First-principles data

r2SCAN run on Cu2CdGeS4 [I-42m], (100) surface, 10.9 Å film finished: mean distance to the nearest neighbour = 2.249 Å, distance between the film's outermost nuclei = 11.03 Å, shortest distance between two atoms = 2.148 Å
HSE06 run on TeY₅, film, in (110) orientation,, thickness ~13 Å, La replacing the outermost Y atoms finished: work function = 2.81 eV
HISS run on Ag₆AlIn [P4/mmm, No. 123], Pb_Ag defect (next to 8 Ag, 2 Al and 2 In), substituted fraction x = 1/24 finished: density of states within about 0.4 eV of the Fermi level = 0.239 states/eV per atom
HSE06 run on AsFe₄O₁₁P [P1, No. 1] (remark: not the ground state) finished: largest spin moment on one atom = 4.275 μB
PBE0-1/3 run on CoP2O7 [C2], neutral P vacancy, 30-atom cell (remark: doubtful) finished: computed widest gap near the Fermi level = 2.312 eV, computed gap between filled and empty levels = 2.312 eV
PET-OMAD-S (machine-learned potential) run on RhSb₂Zr₆ [P31m, No. 157], neutral Rh_Sb defect, 27-atom supercell, elemental reference states finished: formation energy = 1.62 eV
r2SCAN run on Mo₃TaW [Cm, No. 8] finished: volume = 16.2 Å³ per atom
OFR2 run on AgCu2 [I4/mmm], neutral Ag vacancy, 27-atom cell finished: density of states within about 0.4 eV of the Fermi level = 0.278 states/eV per atom
r2SCAN run on PtScY [P31m, No. 157], Zr_Y defect, substituted fraction x = 1/9 finished: density of states within about 0.4 eV of the Fermi level = 0.885 states/eV per atom
PBEsol run on BiCsGaH(112̄0) [P3m1, No. 156], 11.3-Å-thick slab finished: ionization potential = 3.67 eV
DD-r²SCANH run on K2TeSe3 [P21/c], Sb substituting for Se (site 3 of 3), 1 in 12 finished: computed widest gap near the Fermi level = 1.546 eV, net spin moment of the cell = 1 μB, largest spin moment on one atom = 0.213 μB
r²SCAN+D3(BJ)-ATM run on InPt₂ScSr [I4̄m2, No. 119], Zr_Sc defect, substituted fraction x = 1/5 finished: substitution energy = 0.55 eV
BEEF-vdW run on MoRh2 [Pnma], (001) surface, 12.3 Å film (remark: doubtful: it includes the strain energy of another functional's geometry) finished: surface energy = 2.80 J/m²
HSE06 run on F₅NiY(100) [C2/c, No. 15], 8.1-Å-thick slab (remark: not the ground state) finished: ionization potential = 9.23 eV
OFR2 run on Ag₂F₄Pd(010) [P2₁/c, No. 14], 13.1-Å-thick slab finished: ionization potential = 5.77 eV
HISS run on C₂KRb(010) [Pnma, No. 62], 14.3-Å-thick slab finished: computed smallest direct gap = 4.109 eV
HSE06 run on 2H-SiC [P63mc], Rh substituting for Si, 1 in 36 (remark: doubtful) finished: computed widest gap near the Fermi level = 1.627 eV, net spin moment of the cell = 0.500 μB, largest spin moment on one atom = 0.255 μB [experiment: undoped SiC (2H, P63mc): band gap = 3.3 eV (298 K, indirect, approximate)]
PBEsol run on NaMoF6 [Fm-3m], (001) surface, 12.6 Å film finished: density of states within about 0.2 eV of the Fermi level = 0.921 states/eV per atom, spin polarisation near the Fermi level = 99.94 %, largest spin moment on one atom = 0.648 μB
HISS run on AlNi₄ZnZr₂(101̄0) [P3̄m1, No. 164], 7.0-Å-thick slab finished: work function = 3.74 eV
r2SCAN run on Mg3Y3AgCuZn [P-6], neutral Y vacancy, 27-atom cell, from the pure elements finished: formation energy = 2.64 eV
rVV10 run on GeTe [P21] finished: volume = 32.1 Å³ per atom [experiment: GeTe (Fm-3m): volume = 27.16 Å³/atom (diffraction)]
HSE12s run on nickel(II) aluminate [I4₁/amd, No. 141], Pt_Al defect, substituted fraction x = 1/8 finished: net spin moment of the cell = 7 μB, largest spin moment on one atom = 1.782 μB
r2SCAN run on C₃Cr₂Ta₂ [P1̄, No. 2], W_Ta defect, substituted fraction x = 1/10 finished: substitution energy = 1.64 eV
r2SCAN run on S₂Sc₃(0001) [R3̄c, No. 167], 5.8-Å-thick slab finished: density of states within about 0.2 eV of the Fermi level = 1.080 states/eV per atom
r2SCAN run on GeLa₅Si₂ [Fmmm, No. 69], neutral Si_Ge defect, 32-atom supercell, elemental reference states finished: formation energy = 0.30 eV
HSE06 run on La₃Mg₃PdPt₂(101̄0) [P6̄2m, No. 189], 13.2-Å-thick slab finished: density of states within about 0.2 eV of the Fermi level = 0.649 states/eV per atom
HSE06 run on AlAs₆In₅(101̄0) [P31m, No. 157], 19.1-Å-thick slab finished: mean distance to the nearest neighbour = 2.561 Å, distance between the film's outermost nuclei = 17.63 Å, shortest distance between two atoms = 2.461 Å
SOGGA run on F₂MnS₆ [C2/m, No. 12] (remark: not the ground state) finished: largest spin moment on one atom = 4.486 μB
HSEsol run on LaIrSbO6 [P312], (11-20) surface, 7.9 Å film finished: computed band gap = 0.00 eV
PBEsol run on Co₇Ga₆Hf₂Ni [Fmm2, No. 42] finished: reflectance at 589 nm = 51.16 %, refractive index at 589 nm = 3.418, extinction coefficient at 589 nm = 2.912, refractive index at 193 nm = 1.942, extinction coefficient at 193 nm = 2.360
HSE06 run on Au₈Ga₂Sc(001) [C2/m, No. 12], 13.0-Å-thick slab finished: work function = 4.32 eV
optB86b-vdW run on BiHf₂Pt₉ [P4/mmm, No. 123], neutral Hf_Pt defect (site 3 of 4), 24-atom supercell, elemental reference states (remark: doubtful: it includes the strain energy of another functional's geometry) finished: formation energy = 0.59 eV